Calculated properties

formula & symmetry & system & method & remark & result & experimental value \\
\hline
AgP2 & P21/c & - & SevenNet-0 (machine-learned potential) & without LO-TO splitting & highest-frequency Γ mode without LO–TO splitting 345 cm⁻¹ & - \\
MgSnN2 & R3m & - & PET-OMAD-S (machine-learned potential) & - & lowest zone-centre optic mode frequency (negative when imaginary) 123.3 cm⁻¹ & - \\
TiO$_{2}$ & Fd-3m, #227 & pressure: 4.5 GPa & DFT (PBE) & - & cell volume per atom 23.6 A^3/atom & TiO2 (P42/mnm) at ambient pressure: volume 10.41 Å³/atom (diffraction) \\
MgHgSe$_{2}$ & Pm, #6 & biaxially strained by -0.5% in the (001) plane & DFT-LDA & - & directionally averaged hole effective mass (harmonic mean) 0.203 mₑ & - \\
FeNbTe$_{3}$ & P2$_{1}$/m, #11 & spin-paired calculation & r²SCAN+rVV10 & - & DOS within ~0.2 eV of E$_{F}$ 0.756 states/eV per atom & - \\
PbZrBr6 & - & sheet, -1.5% biaxial strain in its plane & DFT (PBEsol) & - & ionization energy 6.87 eV & - \\
WC-type NbN & P-6m2 & -1% uniaxial strain along [0001] & DFT-LDA & - & DOS within ~0.2 eV of E$_{F}$ 0.129 states/eV per atom; total energy per atom referenced to zero strain 2.618 meV/atom; longitudinal stress in uniaxial tension (+) or compression (−) -7.983 GPa & - \\
Fe$_{3}$Si & Fm-3m, #225 & - & r2SCAN meta-GGA & doubtful & enthalpy of formation -0.21 eV/atom & formation enthalpy -93.8 kJ/mol (298 K) \\
Pb$_{2}$CdI$_{6}$ & P3m1, #156 & - & HSE06@PBE & - & calculated smallest direct gap 2.777 eV & - \\
GaAl2P3 & I-4m2 & on the lattice of GaAl2As3 & PET-MAD-S 1.6 (machine-learned potential) & - & incompressibility 51 GPa & - \\
NaAgAl$_{2}$S$_{4}$ & C2/m, #12 & pressure: 1 GPa & DFT (PBEsol) & doubtful & directionally averaged hole effective mass (harmonic mean) 0.640 mₑ & - \\
Ti2VTa2C5 & R-3m & -0.75% biaxial strain in the (0001) plane & PET-MAD-S 1.6 (machine-learned potential) & - & cell volume per atom 10.2 A^3/atom & - \\
AlBN$_{2}$ & P-4m2, #115 & biaxially strained by +2% in the (100) plane & DFT (PBE) & doubtful & directionally averaged hole effective mass (harmonic mean) 0.723 mₑ & - \\
B2 IrAl & Pm-3m & at 6 GPa & DFT (PBE) & - & cell parameter a 2.991 Å; density 13.60 g/cm3; ⟨d$_{NN}$⟩ 2.591 Å; minimum first-shell distance around Ir 2.591 Å; maximum distance from Ir to its first-shell neighbors 2.591 Å; volume change -2.425 % & IrAl (Pm-3m) at ambient pressure: a = 2.987 Å; IrAl (Pm-3m) at ambient pressure: density 13.709 g/cm³ (X-ray) \\
TaMo5 & P2/m & +1.5% uniaxial strain along [010] & DFT (PBE) & - & DOS within ~0.2 eV of E$_{F}$ 0.499 states/eV per atom & - \\
Cs2PbSnICl5 & Pmmm & - & rSCAN & doubtful: it includes the strain energy of another functional's geometry & enthalpy of formation -1.57 eV/atom & - \\
CV2 & P-3m1 & +2.25% biaxial strain in the (0001) plane, other dimensions held & DFT (PBEsol) & - & DOS within ~0.2 eV of E$_{F}$ 0.597 states/eV per atom; mean magnitude of the group velocity on the Fermi surface 2.121 10⁵ m/s; total energy per atom referenced to zero strain 19.23 meV/atom; average in-plane normal stress (+ tensile, − compressive) 12.22 GPa & - \\
IrCoNiSi$_{6}$ & I4mm, #107 & pressure: 6 GPa & r2SCAN meta-GGA & - & DOS within ~0.2 eV of E$_{F}$ 0.259 states/eV per atom & - \\
Ga$_{5}$BN$_{4}$Sb$_{2}$ & P3m1, #156 & - & DFT (PBEsol) & - & cell volume per atom 15.0 A^3/atom & - \\
Hg4SSeTe2 & P3m1 & +0.8% uniaxial strain along [0001] & DFT (PBEsol) & - & calculated electronic band gap 0.00 eV & - \\
In$_{2}$AlAs$_{3}$ & I-4m2, #119 & biaxially strained by -3.6% in the (110) plane & GW (G₀W₀@PBE) & - & calculated electronic band gap 0.78 eV & - \\
cubic Ag$_{3}$PO$_{4}$ & - & - & rSCAN & - & calculated electronic band gap 0.52 eV & - \\
BaSrTi$_{2}$O$_{6}$ & P4mm, #99 & biaxially strained by +1% in the (110) plane & PET-OMAD-S (machine-learned potential) & - & cell volume per atom 12.4 A^3/atom & - \\
Sb$_{2}$SSeI$_{2}$ & Pmn2$_{1}$, #31 & +1.2% uniaxial strain parallel to [010] & PBE+D3(BJ) & - & calculated electronic band gap 1.43 eV & - \\
KLaTi$_{2}$O$_{6}$ & P4/mmm, #123 & - & DFT (PBEsol) & doubtful & electron band mass 0.60 mₑ & - \\
AgIn & C2/m, #12 & biaxially strained by -3.6% in the (001) plane & SCAN & - & DOS within ~0.2 eV of E$_{F}$ 0.282 states/eV per atom; mean magnitude of the group velocity on the Fermi surface 12.71 10⁵ m/s & - \\
Hf$_{8}$O$_{13}$ & R-3, #148 & - & HSEsol & - & calculated electronic band gap 1.40 eV & - \\
Bi$_{2}$TeI$_{2}$ & - & atomically thin sheet & PBE+D3 & - & DOS within ~0.2 eV of E$_{F}$ 0.553 states/eV per atom & - \\
Ga$_{2}$AlAs$_{3}$ & P3m1, #156 & biaxially strained by -1.6% in the (10-10) plane & DFT (PBE) & without LO-TO splitting & highest-frequency Γ mode without LO–TO splitting 366 cm⁻¹ & - \\
CdSnGe$_{2}$O$_{4}$ & I4mm, #107 & - & HSE06 hybrid DFT & - & calculated smallest direct gap 1.431 eV & - \\
Cu$_{2}$InGaO$_{4}$ & P-3m1, #164 & - & WC & - & lowest zone-centre optic mode frequency (negative when imaginary) 37.92 cm⁻¹ & - \\
beta-quartz SiO$_{2}$ & - & biaxially strained by -2.4% in the (10-10) plane & DFT (PBEsol) & - & unit-cell parameter c 5.454 Å; density 2.429 g/cm3; ⟨d$_{NN}$⟩ 1.616 Å; minimum first-shell distance around Si 1.612 Å; maximum distance from Si to its first-shell neighbors 1.620 Å; (10-10) out-of-plane strain 2.523 % & unstrained SiO2 (β-quartz, P6222): a = 4.999, c = 5.459 Å, density 2.53 g/cm³ (high-temperature form) \\